Simulation summary

Within PBE, ordered Sc0.75Ga0.25N (C2/m, No. 12) (under 6 GPa) is found to have a calculated smallest valence-to-conduction band gap at the same k-point of 1.317 eV.

Within PW91, NbSi3C4 (P3m1, No. 156) is found to have a density of electronic states g(E) within roughly 0.4 eV on either side of the Fermi level of 0.174 states/eV per atom.

FeCaSr2O4 (Pmmm, No. 47) was studied in PBE, where its total magnetic moment per atom equals 0.4 μ_B/atom.

VReS2Se2 (P3m1, No. 156) (under 1.5 GPa) was studied in r2SCAN+rVV10, where its density of electronic states g(E) within roughly 0.2 eV on either side of the Fermi level equals 0.868 states/eV per atom.

LuLaF6 (P2/m, No. 10) was studied in r²SCAN (remark: without LO-TO splitting), where its highest optical phonon frequency at Γ equals 456 1/cm.

Within HSE06@PBE, NbBiCa2O6 (I4/m, No. 87) is found to have a calculated energy gap of 3.4 eV.

HfSn2SiO8 (P3m1) was studied in PBEsol, where its m_h* (harmonic average over directions) equals 3.277 m_e.

Within PBEsol0, orthorhombic SiS2 is found to have a calculated energy gap of 4.4 eV.

rock-salt LiI was studied in PBE+SOC, where its m_h* (harmonic average over directions) equals 0.629 m_e.

Within PBEsol+D3(BJ), RbKO (P4/nmm) is found to have a calculated energy gap of 1.5 eV.

AlAgSSe (R3m, No. 160) was studied in LDA, where its a equals 4.003 Å, its lattice parameter c equals 19.22 Å, its ρ equals 4.594 g/cm³ and its mean nearest-neighbour (NN) spacing equals 2.299 Å.

Within GFN1-xTB (tight binding), a sheet of WS2 (+2% biaxial strain in its plane) is found to have a strain energy of 9.964 meV/atom and a mean in-plane stress (σ_xx + σ_yy)/2 (negative in compression) of 2.584 N/m.

ZrSnS4 (P3m1) (+4.5% shear strain between [1-100] and [0001]) was studied in PBE+D3(BJ), where its strain energy equals 1.050 meV/atom and its τ_shear equals 0.257 GPa.

Within PBEsol, Sn2GeSiO8 (Pm) (-3% biaxial strain in the (001) plane) is found to have a calculated energy gap of 1.9 eV.

Cu3InO2 (Pmma, No. 51) was studied in SevenNet-0 (machine-learned potential), where its B_0 equals 75 GPa.

As measured, Cr2HgS4 (Fd-3m) has a = 10.237 Å (spinel) and a density of 5.32 g/cm³ (spinel). spinel Cr2HgS4 was studied in PBE, where its a equals 10.34 Å, its ρ equals 5.205 g/cm³ and its mean nearest-neighbour (NN) spacing equals 2.439 Å.

Pb2ZrSnO6 (I4/m) was studied in PBEsol, where its m_h* (harmonic average over directions) equals 0.833 m_e.

Al4P2AsSb (P-42m, No. 111) was studied in LDA, where its atomic volume equals 23 Å³ per atom.

CuNi2Co (P2/m, No. 10) (-0.8% uniaxial deformation along [010]) was studied in EAM (force field), where its atomic volume equals 11 Å³ per atom.

When CuBaF4 (Cmc21) is measured, the volume is 14.46 Å³/atom (diffraction). CuBaF4 (Cmc2_1, No. 36) was studied in PBEsol, where its atomic volume equals 14 Å³ per atom.

Within WC, a two-dimensional structure of GeIn2Te4 (biaxial in-plane strain ε = +0.75%) is found to have a density of electronic states g(E) within roughly 0.2 eV on either side of the Fermi level of 0.227 states/eV per atom.

Measurements on Li3As (P63/mmc) find a volume of 16.27 Å³/atom (diffraction). Li3As (Pm-3m, No. 221) was studied in PET-OMAD-S (machine-learned potential), where its atomic volume equals 15 Å³ per atom.

RuPd2Co3Si3 (Amm2) (+0.75% shear strain between [001] and [100]) was studied in PET-OMat-S (machine-learned potential), where its strain energy equals 0.221 meV/atom and its τ_shear equals 0.725 GPa.

Within LDA, NiO2 (R-3m) (started as C2/m) is found to have a calculated energy gap of 0.8 eV.

InAlYN3 (P3m1, No. 156) was studied in PBEsol, where its elastic-constant Debye temperature T_D equals 558.5 K.

Sn2K2Se5 (C2/c, No. 15) (-1% equibiaxial strain in (010)) was studied in PET-OMat-S (machine-learned potential), where its atomic volume equals 32 Å³ per atom.

A two-dimensional structure of PtSnSe4 (biaxial in-plane strain ε = -2%) was studied in LDA, where its conduction band minimum below the vacuum level equals 4.9 eV.

Ba2SnZrO6 (P4/mmm) was studied in r²SCAN (remark: doubtful), where its m_h* (harmonic average over directions) equals 1.408 m_e.

Within PBE, Nb3Al5 (Pmmm) is found to have a density of electronic states g(E) within roughly 0.2 eV on either side of the Fermi level of 0.551 states/eV per atom.

TiW2NbSi4 (Pmm2) (+2.4% uniaxial strain along [100]) was studied in PET-OMat-S (machine-learned potential), where its strain energy equals 1.527 meV/atom and its uniaxial stress (+ tensile, − compressive) equals 1.178 GPa.

Within r²SCAN, AlB2 (P6/mmm, No. 191) is found to have an atomic volume of 8 Å³ per atom.

Experiment gives HfO2 (monoclinic, P21/c) a highest zone-centre phonon of 774 cm⁻¹ (highest Raman-active mode, Raman spectroscopy). Within WC, t-HfO2 (remark: without LO-TO splitting) is found to have a highest optical phonon frequency at Γ of 669 1/cm.